Task: estimate the DFT (r2SCAN) result for NiPd₉Zn₂ [#123].
Answer: volume 14.3 Å³/atom

Task: estimate the r2SCAN+rVV10 result for Na₃Bi₃PaTe₈ [#166].
Answer: volume 34.2 Å³/atom

Task: estimate the DFT (r2SCAN) result for Hf₆FeZn₅ [#71].
Answer: volume 17.4 Å³/atom

Task: estimate the DFT (r2SCAN) result for Y₅Au₄In [#123].
Answer: volume 23.8 Å³/atom

Task: estimate the r2SCAN+U result for SrCaNiF₆ [#163].
Answer: volume 15.3 Å³/atom

Q: What does DFT (r2SCAN) give for Hf₃Pd₄P₃ [#62]?
A: The volume is 15.5 Å³/atom.
Experiment gives it a volume of 15.40 Å³/atom (295 K, diffraction).

Task: estimate the r2SCAN+U result for Er₅V₂O₁₂ [#2].
Answer: volume 12.3 Å³/atom

Q: What does DFT (r2SCAN) give for LiCuSe [#62]?
A: The volume is 15.6 Å³/atom.

Q: What does r2SCAN+U give for BaFeRuO6 [P312]?
A: The volume is 14.6 Å³/atom.

Q: What does DFT (r2SCAN) give for Sc₃Ir₂Zn₃ [#189]?
A: The volume is 17.8 Å³/atom.

Task: estimate the DFT (r2SCAN) result for Cs3B3O4(OH)4·2H2O [Cmc21].
Answer: volume 11.9 Å³/atom

Task: estimate the r2SCAN+U result for CeCm(PO₄)₂ [#119].
Answer: volume 13.2 Å³/atom

Task: estimate the DFT (r2SCAN) result for Sc₃Ni₆P₅ [#59].
Answer: volume 13.1 Å³/atom

Task: estimate the r2SCAN+rVV10 result for Cd₃In₄Cl₁₀ [#139].
Answer: volume 27.9 Å³/atom

Task: estimate the r2SCAN+U result for Rb3Mn2O8 [R-3m].
Answer: volume 17.2 Å³/atom

Q: What does DFT (r2SCAN) give for Sc₂CoGeSi [#12]?
A: The volume is 16.4 Å³/atom.

Q: What does r2SCAN+U give for Cs(UO₂)₂(C₂O₄)₂(OH)·H₂O [#11]?
A: The volume is 15.1 Å³/atom.

Task: estimate the r2SCAN+rVV10 result for Tl₃MnAl₂Te₆ [#12].
Answer: volume 28.8 Å³/atom

Q: What does DFT (r2SCAN) give for Zr₂TcTl [#123]?
A: The volume is 20.3 Å³/atom.

Q: What does r2SCAN+rVV10 give for CsYSeS [P-3m1]?
A: The volume is 30.2 Å³/atom.

Q: What does r2SCAN+rVV10 give for FrSnSe₃ [#2]?
A: The volume is 34.6 Å³/atom.

Q: What does r2SCAN+rVV10 give for KCu₂OsBr₈ [#2]?
A: The volume is 29.1 Å³/atom.

Q: What does DFT (r2SCAN) give for Zr3Ni2PdAl3 [P-62m]?
A: The volume is 16.5 Å³/atom.

Task: estimate the DFT (r2SCAN) result for TaV2Sb [P42/mmc].
Answer: volume 16.1 Å³/atom

Task: estimate the r2SCAN+rVV10 result for TlBaSeBr [#166].
Answer: volume 36.7 Å³/atom

Q: What does DFT (r2SCAN) give for Ra₃TcO₆ [#12]?
A: The volume is 17.9 Å³/atom.

Task: estimate the r2SCAN+rVV10 result for FrAtBr2 [R-3m].
Answer: volume 40.7 Å³/atom

Task: estimate the r2SCAN+rVV10 result for K₃In₅Se₈ [#89].
Answer: volume 27.7 Å³/atom

Task: estimate the DFT (r2SCAN) result for La2CuZn3Ga4 [P-4m2].
Answer: volume 19.2 Å³/atom

Q: What does DFT (r2SCAN) give for ScAgZnAl [#216]?
A: The volume is 16.9 Å³/atom.

Task: estimate the DFT (r2SCAN) result for MgRuIrO₆ [#163].
Answer: volume 10.1 Å³/atom

Task: estimate the DFT (r2SCAN) result for La₂Pt₃AgSn₄ [#115].
Answer: volume 23.1 Å³/atom